Computed values

compound; space group; case; functional; volume [Å³ per atom]; measured
TiVO4; I-4m2; +1.2% uniaxial strain along [001]; DFT-PBE; 11; -
ordered Ge0.75Si0.25O2; Pmm2; -; DFT-r2SCAN; 9; -
hexagonal close-packed molybdenum; -; -; DFT-PBEsol; 16; Mo (Im-3m): volume 15.59 Å³/atom (diffraction)
CdZnSnO4; Imma; -4.5% uniaxial strain along [100]; DFT (LDA); 12; -
ordered Pd2Ge0.5Si0.5; P-6m2; at 1.5 GPa; PET-MAD-S 1.6 (machine-learned potential); 14; -
ordered TaW0.5Mo0.5Se4; Pmm2; +3.6% biaxial strain in the (010) plane; PBE+D3(BJ); 22; -
Na2NBr; P-6m2; -; PET-MAD-S 1.6 (machine-learned potential); 21; -
Li2ZrWO6; R3; -1.5% biaxial strain in the (0001) plane; SevenNet-0+D3(BJ) (machine-learned potential); 11; -
ordered In0.5Al0.5P0.5Sb0.5; R3m; -; DFT-PBEsol; 27; -
orthorhombic strontium stannate; Pnma; +1% uniaxial strain along [010]; MACE-MPA-0 (machine-learned potential); 14; unstrained SrSnO3 (Pnma): volume 13.07 Å³/atom (diffraction)
SbAlP2; R3m; -; PET-OMat-S (machine-learned potential); 27; -
SiO2; P213; -; non-SCC DFTB (tight binding); 14; volume 15.29 Å³/atom (diffraction)